DFT results

ordered In₀.₅Al₀.₅P [Pmn2₁] | r2SCANh | calculated direct gap E_g^dir 2.43 eV | crystal density 3.70 g cm⁻³ | decomposition energy ΔE_d (compound minus competing phases) 21 meV atom⁻¹; vs observed: In0.5Al0.5P (zincblende random alloy, F-43m): smallest direct gap = 2.6 eV (film, low-temperature optical absorption)
NiMgP [I4₁md] | r²SCAN | crystal density 4.23 g cm⁻³ | decomposition energy ΔE_d (compound minus competing phases) 70 meV atom⁻¹ | crystal binding energy relative to isolated atoms 3.85 eV/atom | density of states at the Fermi level 0.40 per eV per atom
HgSe₂ [C2/m] | optB86b-vdW | cell volume per atom 28.1 Å^3/atom
TlAu₂P₂ [Cmcm] | r²SCAN | enthalpy of formation -0.20 eV/atom
LiNiFe4O8 [C2/m] | r2SCAN+U | calculated direct gap E_g^dir 0.51 eV
UV4P2 [P42/mnm] | r²SCAN | cell volume per atom 14.8 Å^3/atom
BeNi₂B₂ [Cmmm] | GGA-PBE | crystal density 6.01 g cm⁻³ | decomposition energy ΔE_d (compound minus competing phases) 78 meV atom⁻¹ | crystal binding energy relative to isolated atoms 5.36 eV/atom | density of states at the Fermi level 0.30 per eV per atom
SnNb₄B₄S [P6̄m2] | GGA-PBE | cell volume per atom 12.8 Å^3/atom
IrHo [Pm3̄m] | GGA-PBE (remark: 4f moments left out) | net magnetic moment μ 0.00 Bohr magnetons per atom
Cs3Cu3Se4 [Immm] | r²SCAN | enthalpy of formation -0.75 eV/atom
SnPt₂Ac₂ [P4/mbm] | GGA-PBE | net magnetic moment μ 0.00 Bohr magnetons per atom
MoBeO₄ [I4̄] | G0W0 with the Bethe-Salpeter equation (from r2SCAN) | G0W0-BSE energy of the first direct exciton 4.46 eV | calculated exciton binding energy included in the optical gap 2.84 eV